Calculated properties

r2SCAN gives Ca2Au6Ga (P-3m1) a cell volume per atom of 20.3 Å^3/atom. r2SCAN gives GaPdCe (Pnma) a cell volume per atom of 20.9 Å^3/atom. r2SCAN predicts that MgRh2In (P4/mmm) has a cell volume per atom of 15.6 Å^3/atom. r2SCAN gives Sc₃GeC (Cmcm) a cell volume per atom of 17.6 Å^3/atom. r²SCAN+rVV10 predicts that MnNiSe₂ (P4/mmm) has a cell volume per atom of 17.9 Å^3/atom. r²SCAN+rVV10 gives C₂₀H₁₈CdN₈O₁₀ (P1̄) a cell volume per atom of 10.3 Å^3/atom. r²SCAN+rVV10 predicts that C₃H₄ON₂S (P1̄) has a cell volume per atom of 9.9 Å^3/atom. In experiments on it, the volume is 10.56 Å³/atom (123 K, diffraction). r2SCAN gives Li2MgSiO4 (P21/c) a cell volume per atom of 10.4 Å^3/atom. When it is measured, the volume is 10.51 Å³/atom (diffraction). r2SCAN predicts that Sc₂SbSe (P6̄m2) has a cell volume per atom of 23.4 Å^3/atom. r2SCAN gives ordered In₀.₆Ga₀.₄ (C2/c) a cell volume per atom of 23.8 Å^3/atom. r2SCAN gives Rh₅YP₂ (Immm) a cell volume per atom of 15.2 Å^3/atom. r²SCAN+rVV10 predicts that Al₂CaBa₂Sb₄ (C2/m) has a cell volume per atom of 32.1 Å^3/atom. r²SCAN+rVV10 gives OsGd₄Br₄ (C2/c) a cell volume per atom of 29.0 Å^3/atom. r²SCAN+rVV10 predicts that Ce₂PI₂ (P3̄m1) has a cell volume per atom of 34.1 Å^3/atom. r2SCAN predicts that GaZn₂Co₂ (P4/mbm) has a cell volume per atom of 13.3 Å^3/atom. r2SCAN gives ZnCuNi₂ (P4/mmm) a cell volume per atom of 11.2 Å^3/atom. r2SCAN gives Ga₃Ni₅La₂ (Ibam) a cell volume per atom of 16.7 Å^3/atom. r2SCAN predicts that Hf4AlAsN2 (P-6m2) has a cell volume per atom of 15.5 Å^3/atom. r²SCAN+rVV10 predicts that KAs₄O₆At (P6/mmm) has a cell volume per atom of 18.4 Å^3/atom. r²SCAN+rVV10 predicts that Co3RhTe8 (C2/m) has a cell volume per atom of 22.9 Å^3/atom. r2SCAN gives Zn₅CuSr₆ (Cmmm) a cell volume per atom of 28.8 Å^3/atom. r2SCAN gives Zn₂AuLa₂ (C2/m) a cell volume per atom of 24.8 Å^3/atom. r²SCAN+rVV10 predicts that C₁₀H₁₄MnO₉ (P1̄) has a cell volume per atom of 8.6 Å^3/atom. r2SCAN gives EuAm3V4O16 (P-4m2) a cell volume per atom of 14.2 Å^3/atom. r2SCAN gives GaZn₂Pt (C2/m) a cell volume per atom of 15.5 Å^3/atom. r2SCAN gives ordered In₀.₂Ga₀.₆Al₀.₂ (C2/m) a cell volume per atom of 20.1 Å^3/atom. r2SCAN predicts that SnCoFeV (F4̄3m) has a cell volume per atom of 13.5 Å^3/atom. r2SCAN predicts that Pt4ZnAl3 (I4/mmm) has a cell volume per atom of 14.3 Å^3/atom. r²SCAN+rVV10 predicts that AgYBaTe₃ (C2/m) has a cell volume per atom of 33.1 Å^3/atom. As measured, AgYBaTe3 (Cmcm) has a volume of 31.42 Å³/atom (diffraction). r²SCAN+rVV10 gives Na2LaInCl6 (R3) a cell volume per atom of 28.5 Å^3/atom. r²SCAN+rVV10 predicts that Bi₂Ac₃Te (Immm) has a cell volume per atom of 39.4 Å^3/atom. r²SCAN+U+rVV10 gives Mn₂NaCs₃Cl₉ (P3̄m1) a cell volume per atom of 26.6 Å^3/atom.